First-principles data

formula; symmetry; system; theory; remark; result; experiment
Pd3In; No. 221; -; DFT (PBEsol); without LO-TO splitting; highest optical phonon frequency at Γ 205 cm⁻¹; -
Ba2PdGa; R3m; -; SevenNet-l3i5 (machine-learned potential); -; minimum optical phonon frequency ω_min at the Γ point (imaginary modes negative) 36.74 cm⁻¹; -
Cu3Rh4Ge2; No. 164; -; MACE-MPA-0 (machine-learned potential); -; "polycrystalline shear modulus in the Voigt-Reuss-Hill approximation 60.03 GPa; Hill-averaged Young's modulus 162.6 GPa; C11 303.5 GPa; C12 160.8 GPa; C13 128.0 GPa; C33 246.6 GPa"; -
BiTlF6; No. 148; (10-10) biaxial strain, ε = +2.4%; DFT (r2SCAN); -; "minimum optical phonon frequency ω_min at the Γ point (imaginary modes negative) 48.74 cm⁻¹; ε_∞ (isotropic average) 2.897; directionally averaged long-wavelength refractive index 1.702"; -
Ni2AuSi; P4/mmm; -; PBEsol+DMFT; -; "long-time d-shell moment in the paramagnet (maximum over sites) 0.086 μ_B; largest instantaneous d-shell magnetic moment 0.983 μ_B; ratio of the quasiparticle effective mass to the band mass 1.334"; -
MgLaCu2Zn2; No. 164; -; DFT (r2SCAN); -; atomic volume 18.7 Å³/atom; -
MgZn2AsClI2; No. 6; -; DFT (PBEsol); -; K_0 24 GPa; -
half-Heusler YNiBi; F-43m; -; DFT (PBEsol); -; K_0 90 GPa; -
BaSr3Sb2O; No. 107; -; hybrid DFT (HSE06); -; calculated bandgap 1.38 eV; -
ordered Sc2Te1.75S1.25; No. 5; -; MACE-MPA-0 (machine-learned potential); -; atomic volume 26.7 Å³/atom; -
SrZnO2; No. 166; (0001) biaxial strain, ε = +2.4%; DFT (PBEsol); -; calculated bandgap 2.33 eV; SrZnO2 (Pnma): band gap 3.95 eV (nanostructure, optical absorption edge)
SrAuSi; No. 119; -; r2SCAN+D3(BJ); -; electronic density of states near the Fermi level (within about 0.2 eV) 0.527 states/eV per atom; -
TaNiAl; No. 187; -; DFT (PBEsol); -; calculated bandgap 0.00 eV; -
Ta2TiWC2; No. 156; -; DFT (LDA); doubtful: it includes the strain energy of another functional's geometry; E_f -0.53 eV atom⁻¹; -
KMg4P3; No. 123; -; DFT (PBEsol); -; calculated direct band gap 1.394 eV; -
Rh3Ga; P63/mmc; -; r2SCAN+SOC; -; electronic density of states near the Fermi level (within about 0.2 eV) 0.698 states/eV per atom; -